At the HSE06 level, rubidium potassium thorium selenide (Rb3KThSe4) (No. 1) shows a calculated bandgap of 2.44 eV.
At the optPBE-vdW level, the (110) face of zirconium tungsten molybdenum nitride (ZrW2MoN2) (No. 99) (6.4 Å film) shows a calculated bandgap of 0.00 eV.
According to HSE06, the Ta-V-Cr-Ga compound TaV5CrGa (No. 25) has a calculated bandgap of 0.00 eV.
According to HSE06, the (0001) surface of PdCu3 (P63/mmc) (8.4 Å film) has a calculated bandgap of 0.00 eV. Experimentally, bulk PdCu3 (Fm-3m) has a band gap of 0 eV (a metal, no gap).
At the HSE06 level, the (001) face of beryllium phosphide (BeP2) (No. 15) (7.5 Å film) shows a calculated bandgap of 1.24 eV.
According to WC, a slab model of the (001) surface of Mg-Pd-In compound Mg3PdIn (about 9 Å thick (on the ordered crystal's own axes)) has a calculated bandgap of 0.00 eV.
At the optB88-vdW level, the (100) face of niobium germanide (Nb3Ge2) (No. 127) (3.4 Å film) shows a calculated bandgap of 0.00 eV.
According to HSE06, the (001) face of La3GeS2 (No. 71) (6.3 Å film) has a calculated bandgap of 0.00 eV.
At the HISS+SOC level, the (001) face of lithium barium niobium nitride (Li3Ba2NbN4) (No. 15) (9.6 Å film) shows a calculated bandgap of 2.66 eV.
At the HSEsol level, a 2D sheet of tungsten molybdenum sulfide (WMoS4) (No. 35) (2 layers) shows a calculated bandgap of 1.78 eV. In the lab, WMoS4 (alloy, P63/mmc) shows an optical gap of 1.87 eV (1 layer, reflectance contrast at room temperature).
At the HSE03 level, a slab model of the (100) surface of LaRhPdSbAs (about 9 Å thick (on the ordered crystal's own axes), with Ni for the outermost Rh) shows a calculated bandgap of 0.00 eV.
At the r²SCAN level, the (110) face of Ca-Mg-Al compound Ca3Mg2Al (No. 123) (8.1 Å film) shows a calculated bandgap of 0.00 eV.